formula; symmetry; case; method; calculated band-gap energy [eV]; expt.
body-centered cubic arsenic; -; -; MS2; 0.00; As (grey amorphous): band gap = 1.2 eV (300 K)
tausonite (STO); -; -; GW (G₀W₀@PBE); 3.32; band gap = 3.3 eV (cubic perovskite, indirect, approximate)
L12 Fe3Ga; -; -2.4% axial strain in the [001] direction; PBE; 0.00; -
orthorhombic osmium diboride; -; P = 8 GPa; WC; 0.00; OsB2 (Pmmn) at ambient pressure: band gap = 0 eV (a metal, no gap)
Cd4S2SeTe; #8; -; r2SCAN; 0.88; -
B2 MnZn; Pm-3m; -0.8% biaxial strain in the (001) plane; PBE; 0.00; -
cubic perovskite potassium niobate; -; [111] axis strained by +2.4%, remaining dimensions unchanged; HSE03; 2.40; -
TaWS4; P-6m2; +3% biaxial strain in the (0001) plane; r2SCAN+D3(BJ); 0.00; -
Cs2TiCl3Br3; R3m; at 3 GPa; PBEsol; 1.44; -
rhombohedral BTO; -; (0001) in-plane biaxial strain of +2.4%, no out-of-plane cell relaxation; GW (G₀W₀@LDA); 4.49; BaTiO3 (perovskite): band gap = 3.2 eV (approximate, undoped)
Mg3STe2; #156; -; PBEsol; 1.60; -
rutile zinc fluoride; -; +0.8% axial strain in the [100] direction; HSE06@PBE; 6.06; unstrained ZnF2 (P42/mnm): band gap = 7.0 eV
Mo2S7SeW2; #156; -; HSE03; 1.13; -
Mo2PtAg; Pmm2; +2% uniaxial strain along [001]; PBE; 0.00; -
barium bismuth tantalum oxide (Ba2BiTaO6); #25; at the lattice parameters of Pb2BiTaO6; HSE06@PBE; 2.76; Ba2BiTaO6 (R-3): band gap = 3.2 eV (film, 40 nm, optical absorption)
beta-silicon nitride; #176; +1.2% axial strain in the [1-100] direction; HSE06@PBE; 5.84; unstrained Si3N4 (amorphous): band gap = 5.0 eV (stoichiometric)
scandium indium aluminum nitride (Sc2InAlN4); #123; -; HSE06; 2.00; -
GeSi4Sn; #8; +0.8% axial strain in the [100] direction; PBE; 0.00; -
Al6As3N2Sb; #156; -; PBE0; 0.00; -
MgGaCH; #123; at the lattice parameters of MgAlCH; PBE; 0.00; -
ordered Si0.5Ge0.5; #156; -; HSE06; 1.05; Si0.5Ge0.5 (alloy, amorphous): optical gap = 1.45 eV (film, hydrogenated a-Si,Ge:H, about 50 at.% Ge, glow discharge, Tauc plot)
magnesium cadmium cobalt oxide (MgCdCo4O8); #216; -; revPBE; 0.64; -
anatase-type zirconium dioxide; #141; -; PBE0@PBE; 6.61; ZrO2 (phase not stated): band gap = 5.8 eV
2H-WSe2; P63/mmc; -; PBE+D3(BJ); 0.86; band gap = 1.2 eV (2H, bulk, indirect)
CdZnGa4O8; F-43m; -3.6% biaxial strain in the (110) plane, other dimensions held; LDA; 2.27; -
ordered Sn0.5Si0.5O2; #65; +0.75% (001) biaxial strain; HSE06; 3.55; -
lead iron tin oxide (PbFe2SnO6); #123; -; PBEsol+U; 0.00; -
titanium molybdenum nitride (TiMoN); #156; -; PBE; 0.00; -
Mn2AgAl; P4/mmm; spins alternating (100) planes; PBEsol; 0.00; -
Sn4S5Se3; Cm; -3% biaxial strain in the (001) plane; PBEsol; 0.34; unstrained SnS1.25Se0.75 (alloy, P-3m1): optical gap = 1.71 eV (300 K, piezoreflectance)
boron antimonide; #216; -; r2SCAN+rVV10; 0.82; -
barium calcium titanium oxide (BaCaTi2O6); #123; -; PBE; 1.88; -